We ran PBEsol+DMFT at 600 K with a fixed double counting, paramagnetic on Li2Co2NiRh3 [No. 187] (double counting: fixed, kelvin: 600) and found that its DMFT-calculated electronic gap of the paramagnet is 0.0 eV, its DMFT quasiparticle mass enhancement m*/mb is 2.00, its DMFT electronic specific heat coefficient per formula unit is 59.4 mJ/(mol K²), its largest long-lived local moment along one axis in paramagnetic DMFT is 1.00 Bohr magnetons and its largest equal-time local moment along one axis in DMFT is 1.70 Bohr magnetons.
We ran r2SCAN+U on CoV2O5 [No. 15] (remark: not an altermagnet) and found that its maximum spin polarization of the current over all directions is 0.00 %, its max. AM spin splitting is 0.00 eV and its mean altermagnetic spin-splitting energy ⟨ΔE⟩ is 0.000 eV.
When TbSn3Bi5 [No. 10] is calculated with r2SCAN+rVV10, the ρ_calc is 9.32 g/cm3, the energy relative to competing phases is 52 meV/atom and the density of states at the Fermi level is 0.31 per eV per atom.
When Co3B (tricobalt boride) [No. 82] is calculated with r2SCAN meta-GGA, the maximum on-site magnetic moment is 1.77 Bohr magnetons, the μ0M is 1.43 T, the abs((N_↑ − N_↓)/(N_↑ + N_↓)) at EF is 61 % and the magnetic energy difference ΔE = E_other − EFM (lowest-energy other order) is 80 meV per magnetic atom. In experiments on Co3B (Fe3C type, Pnma), the saturation moment per atom is 0.833 μB. In experiments on Co3B (Pnma), the ordered moment is 1.116 μB (for Co, saturation magnetization).
We ran r2SCAN+rVV10 on Au2SiTe3 [No. 1] (spin polarization neglected) and found that its formation enthalpy is 0.00 eV/atom.
We ran r2SCAN meta-GGA on Fe3Ni [No. 123] and found that its formation enthalpy is -0.04 eV/atom.
We ran r2SCAN+U on RbCuCoO2 [No. 13] and found that its ρ_calc is 4.89 g/cm3 and its energy relative to competing phases is 38 meV/atom.
We ran r2SCAN meta-GGA on L12 CoNi3 and found that its maximum on-site magnetic moment is 1.95 Bohr magnetons, its μ0M is 1.12 T, its abs((N_↑ − N_↓)/(N_↑ + N_↓)) at EF is 77 % and its magnetic energy difference ΔE = E_other − EFM (lowest-energy other order) is 69 meV per magnetic atom. As measured, CoNi3 (alloy, Fm-3m) has an ordered moment of 1.9 μB (for Co, neutron diffuse scattering) and a saturation moment per atom of 0.9625 μB (magnetic induction).
We ran r2SCAN+rVV10 on ZnPtS2 [No. 10] and found that its formation enthalpy is -0.69 eV/atom.
When SrNiC [No. 8] is calculated with r2SCAN meta-GGA, the ρ_calc is 5.02 g/cm3, the energy relative to competing phases is 111 meV/atom, the atomization energy per atom is 4.73 eV/atom and the density of states at the Fermi level is 0.26 per eV per atom.
When ordered Mg0.5Zn2.5Ir [No. 123] is calculated with r2SCAN meta-GGA, the modulus of elasticity in shear is 57 GPa.
We ran HSE06 hybrid DFT on zabuyelite (lithium carbonate) and found that its mean atomic volume is 9.8 Å³ per atom. Experiment gives it a volume of 9.88 Å³/atom (diffraction).
We ran r2SCAN+U on Mg7VO8 [No. 123] and found that its calculated energy band gap is 1.85 eV.
We ran r2SCAN meta-GGA on Mn4Fe2Ga3 [P-3m1] and found that its magnetic moment is 2.10 μB/atom.
We ran r2SCAN meta-GGA on Li2O (lithia) [No. 70] and found that its formation enthalpy is -1.64 eV/atom. In experiments on Li2O (Fm-3m), the formation enthalpy is -598 kJ/mol (298 K, Kubaschewski thermochemical tables).
We ran r2SCAN meta-GGA on Al2O(P2O7) [No. 44] and found that its r2SCAN electronic dielectric constant is 1.86. In the lab, Al2O(P2O7) (P3221) shows an electronic permittivity of 2.32 (in the basal plane, optical value quoted from Weber's handbook).
We ran r2SCAN meta-GGA on NiAl3Ge3 [No. 25] and found that its ρ_calc is 4.69 g/cm3, its energy relative to competing phases is 46 meV/atom, its atomization energy per atom is 4.06 eV/atom and its density of states at the Fermi level is 0.22 per eV per atom.
When RbH2SeI [No. 51] is calculated with diffusion Monte Carlo on cohesion (with LDA's fixed nodes), the cohesive energy E_coh from diffusion quantum Monte Carlo is 2.58 eV/atom.
When SrCdAlF7 [No. 62] is calculated with r2SCAN+rVV10, the magnetic moment is 0.00 μB/atom.
When ordered KTe0.5Se1.5 [No. 14] is calculated with HSE06 hybrid DFT, the calculated energy band gap is 2.38 eV.
We ran r2SCAN meta-GGA on Lu2RuO5 [No. 14] and found that its maximum on-site magnetic moment is 1.15 Bohr magnetons, its μ0M is 0.00 T and its magnetic energy difference ΔE = E_other − EFM (lowest-energy other order) is -9 meV per magnetic atom.
When NiSb3O6 [No. 147] is calculated with r2SCAN+U+rVV10, the mean atomic volume is 16.6 Å³ per atom.
When NaHgSb [No. 216] is calculated with r2SCAN+rVV10, the mean atomic volume is 26.4 Å³ per atom.
When MgTa [No. 129] is calculated with r2SCAN meta-GGA, the ρ_calc is 8.34 g/cm3, the energy relative to competing phases is 28 meV/atom, the atomization energy per atom is 4.81 eV/atom and the density of states at the Fermi level is 0.79 per eV per atom.